Task: estimate the PBEsol result for Ag1 Cu3 [Pmm2, #25].
Answer: bulk modulus 149 GPa

Task: estimate the PBEsol result for Ag2 Si2 U1 [P4/nmm, #129].
Answer: density of states within about 0.2 eV of the Fermi level 1.665 states/eV per atom, spin polarisation near the Fermi level 74.78 % and largest spin moment on one atom 2.285 μB

Task: estimate the BEEF-vdW result for Al1 Bi1 Cl6 [R-3, #148].
Answer: elastic constant C33 57.35 GPa, elastic constant C44 26.49 GPa, Poisson's ratio (Hill average) 0.221, longitudinal speed of sound in a polycrystal 3.794 km/s, transverse speed of sound in a polycrystal 2.270 km/s and elastic Debye temperature 252.8 K

Q: What does LDA (VWN) give for Si1 Ti3 [Fm-3m, #225]?
A: The mean Fermi velocity is 1.692 10⁵ m/s.

Q: What does rev-vdW-DF2 give for L12 AuCu3 [Pm-3m]?
A: The bulk modulus is 151 GPa.
In experiments on AuCu3 (Pm-3m), the bulk modulus is 152 GPa.

Task: estimate the PBEsol result for Mo1 Ru5 Si4 [P4/mmm, #123].
Answer: elastic constant C33 503.2 GPa, elastic constant C44 90.76 GPa, Poisson's ratio (Hill average) 0.310, longitudinal speed of sound in a polycrystal 6.937 km/s, transverse speed of sound in a polycrystal 3.640 km/s and elastic Debye temperature 519.7 K

Q: What does PBEsol give for MoIr3Al2 [P4/mmm]?
A: The formation energy is -0.69 eV per atom.

Task: estimate the PBEsol result for Au1 O6 Sb3 [P2/m, #10] (external pressure of 15 GPa).
Answer: mean electron effective mass 1.77 electron masses

Q: What does HSE06 give for Tl6WO12 [R-3]?
A: The volume is 13.5 Å³ per atom.

Task: estimate the SCAN result for O6 Sc1 Ta1 Zr1 [P42nm, #102] (+1.5% shear deformation between [001] and [110]).
Answer: calculated band gap 3.75 eV

Q: What does r2SCAN give for Co2BiSbO6 [R-3]?
A: The density of states within about 0.2 eV of the Fermi level is 0.680 states/eV per atom, the spin polarisation near the Fermi level is -100 % and the largest spin moment on one atom is 2.641 μB.

Task: estimate the r2SCAN result for rutile GeO2 [P42/mnm] (+1% uniaxial strain along [100]).
Answer: volume 9.4 Å³ per atom
Experimentally, unstrained GeO2 (P42/mnm) has a volume of 9.21 Å³/atom (diffraction).